First-principles data

When SnNbS2 [R-3m] is calculated with r²SCAN+rVV10, the formation enthalpy is -0.89 eV/atom.

We ran r²SCAN on Li24V8O31(O2) [Cm] and found that its formation enthalpy is -2.49 eV/atom.

When Ga1 Ir9 Si3 Zn5 [No. 156] is calculated with r²SCAN, the formation enthalpy is -0.46 eV/atom.

When Ca6 Mg21 Si2 [No. 160] is calculated with r²SCAN, the formation enthalpy is -0.08 eV/atom.

When TlYO2 [R-3m] is calculated with r²SCAN, the formation enthalpy is -2.57 eV/atom.

We ran HSE06 on As2 Be1 Si1 [No. 26] and found that its formation enthalpy is -0.28 eV/atom.

We ran r²SCAN on Ge1 Si3 Ti1 Zr1 [No. 51] and found that its formation enthalpy is -0.56 eV/atom.

We ran HSE06 on Ni5Ga2O8 [Immm] and found that its formation enthalpy is -1.58 eV/atom.

When MgNiAl6V6O24(AsO4)2 [R3] is calculated with r²SCAN+rVV10, the formation enthalpy is -2.43 eV/atom.

We ran r²SCAN on B2 Os1 V2 [No. 59] and found that its formation enthalpy is -0.67 eV/atom.

When Ag2Ni2Mo3O12 [P212121] is calculated with r²SCAN+U, the formation enthalpy is -1.56 eV/atom.

We ran r²SCAN on Zr3Bi [Cmcm] and found that its formation enthalpy is -0.30 eV/atom.

We ran r²SCAN on Ti2Al5Ge [Cmmm] and found that its formation enthalpy is -0.42 eV/atom.

We ran r²SCAN on C4 Sc4 Ta1 [No. 12] and found that its formation enthalpy is -0.68 eV/atom.

When MoPt2-type VPt₂ is calculated with r²SCAN, the formation enthalpy is -0.62 eV/atom. As measured, it has a formation enthalpy of -111.6 kJ/mol (direct synthesis calorimetry at 1473 K).

When S6 V5 [No. 163] is calculated with r²SCAN, the formation enthalpy is -1.31 eV/atom.